Simulation summary

BaGd$_3$YSi$_3$O$_{13}$ (P6$_3$) / a calculation of Ce³⁺'s light (r2SCAN+U ΔSCF and a learned potential's force constants) / width of each of Ce³⁺'s two emission bands at 300 K 340 meV
Gd3O(CO3)3(OH) (C2), site: Gd6 / a calculation of Ce³⁺'s light (PBEsol ΔSCF and a learned potential's force constants) / width of each of Ce³⁺'s two emission bands at 300 K 388 meV
NaLa(CN$_2$)$_2$ (I422) / a calculation of Ce³⁺'s light (r2SCAN+U ΔSCF and a learned potential's force constants) / width of each of Ce³⁺'s two emission bands at 300 K 177 meV
La7Gd9Si8O40 (P1) / a calculation of Ce³⁺'s light (r2SCAN+U ΔSCF and a learned potential's force constants) / width of each of Ce³⁺'s two emission bands at 300 K 354 meV
Ca$_3$SiO$_5$ (P4/ncc) / a calculation of Ce³⁺'s light (r2SCAN+U ΔSCF and a learned potential's force constants) / width of each of Ce³⁺'s two emission bands at 300 K 274 meV
larnite (Ca$_2$SiO$_4$), site: Ca2 / a calculation of Ce³⁺'s light (r2SCAN+U ΔSCF and a learned potential's force constants) / width of each of Ce³⁺'s two emission bands at 300 K 316 meV
Rb$_2$SrTaO$_3$N (Pc) / a calculation of Ce³⁺'s light (r2SCAN+U ΔSCF and a learned potential's force constants) / width of each of Ce³⁺'s two emission bands at 300 K 245 meV
SrCa2AlO4F (I4/mcm) / a calculation of Ce³⁺'s light (PBEsol ΔSCF and a learned potential's force constants) / width of each of Ce³⁺'s two emission bands at 300 K 175 meV